{"formula": "ordered W0.5Mo0.5S2", "sg": "P-6m2, no. 187", "case": "biaxial ε_∥ = +1%, (0001) plane", "xc": "DFT-PBE", "calculated bandgap energy [eV]": 0.77, "experiment": "unstrained W0.5Mo0.5S2 (alloy, P63/mmc): band gap 1.4 eV (photoluminescence at ambient conditions)"}
{"formula": "Li2PbIn", "sg": "Fm-3m, no. 225", "xc": "DFT (r2SCAN)", "ΔH_f [eV/atom]": -0.34}
{"formula": "Li2Be2CTe", "sg": "P4mm", "case": "at 20 GPa", "xc": "DFT-PBE", "density of electronic states g(E) within roughly 0.2 eV on either side of the Fermi level [states/eV per atom]": 0.177}
{"formula": "MnCd2ZnO4", "sg": "P3m1, no. 156", "case": "same cell size and shape as MgCd2ZnO4", "xc": "DFT-PBEsol", "mean nearest-neighbour distance [Å]": 2.036, "average Mn-site bond length (4 nearest neighbors) [Å]": 2.009}
{"formula": "InAsAl2N4", "sg": "P-42m", "xc": "SevenNet-0 (machine-learned potential)", "ΔH_f [eV/atom]": -0.44}
{"formula": "TiVSiGe", "sg": "Pmm2", "case": "+3.6% biaxial strain in the (001) plane, other dimensions held", "xc": "DFT-PBE", "density of electronic states g(E) within roughly 0.2 eV on either side of the Fermi level [states/eV per atom]": 0.685, "total energy per atom referenced to zero strain [meV/atom]": 39.52, "mean in-plane stress σ_∥ (positive = tensile) [GPa]": 11.07}
{"formula": "Mg3PdCu8", "sg": "P-4m2, no. 115", "xc": "MACE-MPA-0 (machine-learned potential)", "modulus of rigidity (Hill average) [GPa]": 44.30, "polycrystalline Young's modulus (Hill) [GPa]": 115.1, "elastic tensor component C11 [GPa]": 159.5, "elastic tensor component C12 [GPa]": 57.75, "elastic tensor component C13 [GPa]": 71.62, "elastic tensor component C33 [GPa]": 140.9}
{"formula": "Ta5WC6", "sg": "Cmmm", "case": "-1.5% uniaxial strain along [001]", "xc": "DFT (LDA)", "density of electronic states g(E) within roughly 0.4 eV on either side of the Fermi level [states/eV per atom]": 0.346}
{"formula": "Hf3Zr3SiN7", "sg": "I4mm, no. 107", "xc": "DFT-PBE", "mass density [g/cm^3]": 9.539, "mean nearest-neighbour distance [Å]": 2.181, "cell parameter a [Å]": 3.208, "lattice parameter c [Å]": 31.64, "average Si-site bond length (6 nearest neighbors) [Å]": 2.180}
{"formula": "ordered W0.5Mo0.5Se2", "sg": "Pmma, no. 51", "case": "biaxial ε_∥ = +0.5%, (001) plane", "xc": "PBE+D3(BJ)", "calculated bandgap energy [eV]": 0.80, "experiment": "W0.5Mo0.5Se2 (monolayer, P63/mmc): optical gap 1.57 eV (monolayer, 300 K, photoluminescence)"}
{"formula": "Co2OS", "sg": "P-6m2, no. 187", "case": "under 5 GPa", "xc": "DFT-PBEsol", "cell parameter a [Å]": 3.009, "lattice parameter c [Å]": 4.992, "mass density [g/cm^3]": 7.037, "mean nearest-neighbour distance [Å]": 2.138, "distance from sulfur to the closest atom in its first coordination shell [Å]": 2.136, "d_max from S to its first coordination shell [Å]": 2.136}
{"formula": "ordered Mg0.25Cd0.75S0.5Se0.5", "sg": "Amm2, no. 38", "case": "biaxial ε_∥ = -1.2%, (010) plane", "xc": "SevenNet-0 (machine-learned potential)", "atomic volume [Å3/atom]": 26.9}